With r²SCAN, we obtain for Mg₂Cd₂ZnSe₅ (#8) (remark: doubtful: it includes the strain energy of another functional's geometry) an E_form of -1.0 eV per atom. With r²SCAN, we obtain for SrGeF (#166) a polycrystalline transverse sound velocity of 2.844 km s⁻¹ and a Debye characteristic temperature from elastic data of 341.0 K. Calculations on CrRuFe₂P₄ (#6) with TM yield a theoretical band-gap energy of 0.0 eV. Calculations on ZrNiSi₃ (#10) with GGA-PBEsol (remark: without LO-TO splitting) yield a highest optical phonon frequency at Γ of 513 cm⁻¹. Calculations on Al₅Zn (#51) with HSE yield a theoretical band-gap energy of 0.0 eV. With GGA-PBEsol, we obtain for Gd2S3-type Y2O3 (Pnma) (at 10 GPa) an average volume per atom of 12 Å3/atom. In the lab, Y2O3 (Ia-3) at ambient pressure shows a volume of 14.81 Å³/atom (diffraction). With rev-vdW-DF2, we obtain for SNF₃ (#62) an effective mass of electrons of 0.89 m0. With GGA-PBEsol, we obtain for Nb3SnS6 (P6322) an electronic density of states near the Fermi level (within about 0.4 eV) of 0.330 states/eV per atom. With r2SCAN+D3(BJ), we obtain for WSSe (#187) (P6̄m2 configuration, 7% heteroatomic pairs) a mass density of 8.498 g/cm³, an average nearest-neighbor distance ⟨dNN⟩ of 2.459 Å, an a-axis length of 3.232 Å and a c of 25.48 Å. With MACE-MPA-0 (machine-learned potential), we obtain for Pt₄Au₂Se₃S₃ (#156) an E_form of -0.2 eV per atom. With DFT-LDA, we obtain for cesium silicofluoride (#225) (fixed Cs₂RuF₆ cell) an effective mass of electrons of 0.48 m0. With r²SCAN, we obtain for RaIrNiSe6 (P312) (on the lattice of RaIrPtSe6) a theoretical band-gap energy of 0.0 eV.